How well do first-principles methods describe C-type Yb2Si2O7?

Shear modulus: lab: 62 GPa | calculated: r²SCAN 67 GPa